When In₂HfBr₂I₄ (space group C2/m, #12) (+1.5% biaxial strain in the (100) plane) is calculated with HSE06, the calculated band gap is 2.86 eV.
We ran HISS on BaSrZnLaTe₄ (space group P2/m, #10) and found that its calculated band gap is 0.00 eV.
We ran HSE06+D3 on Ar (space group Im-3m) (at 2 GPa) and found that its calculated band gap is 10.57 eV. Experiment gives Ar (fcc, Fm-3m) at ambient pressure a band gap of 14.15 eV.
When Ba₂SrMoO₆ (space group Fm3̄m, #225) is calculated with HSE06, the calculated band gap is 3.47 eV.
We ran r²SCAN+D3(BJ) on WSSe (space group P3m1, #156) (+0.75% biaxial strain in the (0001) plane) and found that its calculated band gap is 0.48 eV. When WSSe (R3m) is measured, the optical gap is 1.84 eV (film, 1 layer, photoluminescence band centre).
When Rb2ZnSnTe4 (space group I-42m) is calculated with PBEsol+U, the calculated band gap is 0.82 eV.
When In3Bi3Se7S (space group R3m) (+2.25% biaxial strain in the (11-20) plane) is calculated with r²SCAN, the calculated band gap is 0.00 eV.
We ran HSE06 on PtCu₅Al₄ (space group P3m1, #156) (-2.4% biaxial strain in the (0001) plane) and found that its calculated band gap is 0.00 eV.
When BaAu₂HfSe₄ (space group I222, #23) (on the lattice of BaAg2HfSe4) is calculated with HSE06, the calculated band gap is 1.30 eV.
We ran GW (G₀W₀@r²SCAN) on BiAlPAs (space group Cm, #8) and found that its calculated band gap is 0.46 eV.
We ran LDA on NbOI2 (space group C2/m) (on the lattice of NbOBr2) and found that its calculated band gap is 0.51 eV. Experimentally, NbOI2 (C2) has an optical gap of 1.74 eV (nanostructure, 100 nm, optical absorption).
We ran B1WC on MgAl₂Se₄ (space group P4̄2m, #111) (P222 order) and found that its calculated band gap is 3.01 eV.
When BeMg2SeTe2 (space group Imm2) (+2.4% biaxial strain in the (010) plane, other dimensions held) is calculated with HSE06, the calculated band gap is 2.64 eV.
When TiCr₂Ga₅ (space group I4/mmm, #139) is calculated with PBEsol (remark: not the ground state), the calculated band gap is 0.00 eV.
We ran r²SCAN on Fe5RhNi2 (space group I4/mmm) (on the lattice of Fe5RhPt2) and found that its calculated band gap is 0.00 eV.
We ran HSE06 on Sn3Si2GeN8 (space group Cm) (at 2.5 GPa) and found that its calculated band gap is 2.48 eV.
When Lu3ScHfN4 (space group Cm) is calculated with PBEsol, the calculated band gap is 0.00 eV.
When KTlMnSnI₆ (space group R3, #146) (on the lattice of TlAgMnSnI6) is calculated with TASK, the calculated band gap is 2.09 eV.
We ran r²SCAN on MoSi₃C₄ (space group Fmm2, #42) (Aem2 order) and found that its calculated band gap is 0.00 eV.
When a sheet of WMoS3Se (+2% uniaxial strain in its plane, at right angles to a shortest lattice vector) is calculated with optB86b-vdW, the calculated band gap is 1.56 eV.
When La₂OSeF₂ (space group R3̄m, #166) (at 4 GPa) is calculated with AM05, the calculated band gap is 2.81 eV.
When carbon dioxide-III (space group Cmce, #64) (at 0.5 GPa) is calculated with r²SCAN+D4, the calculated band gap is 7.24 eV.
We ran CAM-B3LYP on LiAg₂BiCl₆ (space group R3, #146) and found that its calculated band gap is 7.20 eV.
When Al3B3N3SbP2 (space group P31m) (+0.75% biaxial strain in the (0001) plane) is calculated with HSE06, the calculated band gap is 1.29 eV.
We ran r²SCAN+rVV10 on ZrSnS4 (space group C2/m) and found that its calculated band gap is 0.32 eV.
When V₈Zn (space group I4/mmm, #139) (+1% uniaxial strain along [100]) is calculated with r²SCAN, the calculated band gap is 0.00 eV.
We ran HSE06 on Ni₃Cu₂Al (space group C2/m, #12) and found that its calculated band gap is 0.00 eV.
When ZrTa2Fe3 (space group P4/mmm) (+1.2% biaxial strain in the (001) plane) is calculated with PBEsol, the calculated band gap is 0.00 eV.
We ran HSE12s on MgNi₂B₂ (space group I4/mmm, #139) and found that its calculated band gap is 0.00 eV.
We ran HISS on ZnSe (space group P63mc) (-2.4% uniaxial strain along [11-20], other dimensions held) and found that its calculated band gap is 2.97 eV. Experimentally, unstrained ZnSe (zincblende, F-43m) has a band gap of 2.67 eV.
When NaLi2AgI4 (space group Aem2) is calculated with PBEsol, the calculated band gap is 2.83 eV.
We ran LDA on PtNi₂CuGa₄ (space group P4mm, #99) and found that its calculated band gap is 0.00 eV.